{"compound": "orthorhombic Co1 Ni1 Rh1 V1", "space_group": "Pmmm, orthorhombic", "system": "in the VRhCoPt lattice", "method": "MS-PBEl", "remark": "doubtful", "mean density of states in a window of roughly ±0.2 eV centred on EF [states/eV per atom]": 0.539, "mean magnitude of the group velocity on the Fermi surface [10⁵ m/s]": 3.245, "near-EF spin polarization [%]": -80.50, "max. atomic spin moment ms [μ_B]": 1.706}
{"compound": "cubic Ba2 Fe1 O6 Ru1", "space_group": "Fm-3m, cubic", "system": "-1.5% strain applied along the [111] axis", "method": "rev-vdW-DF2+U+SOC", "net magnetic moment μ [Bohr magnetons per atom]": 0.72}
{"compound": "cubic Ga1 Mn2 Nb1", "space_group": "Fm-3m, cubic", "system": "in the MoMn₂Ga lattice", "method": "r²SCAN", "net magnetic moment μ [Bohr magnetons per atom]": 1.33}
{"compound": "triclinic C₂₂H₂₄Se₄", "space_group": "P-1, triclinic", "system": "in the C₂₂H₂₄S₄ lattice", "method": "r2SCAN+rVV10", "calculated bandgap energy [eV]": 1.46}
{"compound": "cubic Al1 Zn7", "space_group": "Fm-3m, cubic", "method": "r2SCAN+SOC", "volume per atom [A^3/atom]": 14.6}
{"compound": "tetragonal Cu4 Eu1 P3", "space_group": "P4/mmm, tetragonal", "method": "optPBE-vdW", "volume per atom [A^3/atom]": 15.6, "measured": "volume 15.31 Å³/atom (293 K, diffraction)"}
{"compound": "SrCa3Po4", "space_group": "Pm-3m", "system": "+1% biaxial strain in the (110) plane", "method": "r²SCAN", "calculated lowest direct bandgap [eV]": 1.841}
{"compound": "orthorhombic Co1 Ir2 W1", "space_group": "Amm2, orthorhombic", "method": "r²SCAN", "E_form [eV atom⁻¹]": -0.24}